Calculated properties

In the lab, WN (P-6m2) shows a bulk modulus of 383 GPa.
Q: What does PET-OMAD-S (machine-learned potential) give for tungsten mononitride (#62)?
A: The bulk modulus is 345 GPa.

Task: estimate the DFT (PBEsol) result for BaAg2Ga3 (P6/mmm).
Answer: bulk modulus 66 GPa

Task: estimate the DFT (r2SCAN) result for MnAl2GeO6 (R3).
Answer: bulk modulus 222 GPa

Task: estimate the PET-OMAD-S (machine-learned potential) result for Ga4In3BSb8 (#156).
Answer: bulk modulus 48 GPa

Q: What does DFT (PBEsol) give for Ir3Pd3Cr2 (#69)?
A: The bulk modulus is 270 GPa.

Task: estimate the SevenNet-l3i5 (machine-learned potential) result for ScCu2O4 (I41/a).
Answer: bulk modulus 175 GPa

Q: What does PET-MAD-S 1.6 (machine-learned potential) give for Ga5P3Se3 (Pmm2)?
A: The bulk modulus is 55 GPa.

Q: What does MACE-MPA-0 (machine-learned potential) give for TaCu5 (P-62m)?
A: The bulk modulus is 160 GPa.

Q: What does DFT (PBEsol) give for VCo7 (P-6m2) (remark: doubtful)?
A: The bulk modulus is 245 GPa.

Task: estimate the EAM (force field) result for Au3Cu (Pmmn).
Answer: bulk modulus 153 GPa

Q: What does MACE-MPA-0 (machine-learned potential) give for CdNiPt4 (#123)?
A: The bulk modulus is 201 GPa.

Q: What does DFT (PBEsol) give for RbIF (#139) (in the CsIF lattice)?
A: The bulk modulus is 10 GPa.

Task: estimate the SevenNet-0+D3(BJ) (machine-learned potential) result for Sn2ScLiO6 (#146).
Answer: bulk modulus 135 GPa

Q: What does PET-OMat-S (machine-learned potential) give for Ni2CrAlC (#123)?
A: The bulk modulus is 196 GPa.

Q: What does hybrid DFT (HSE06) give for HgPbBaO2I2 (#8)?
A: The bulk modulus is 25 GPa.

Q: What does PET-OMat-S (machine-learned potential) give for Ti2Pd2GaSb (Ama2)?
A: The bulk modulus is 125 GPa.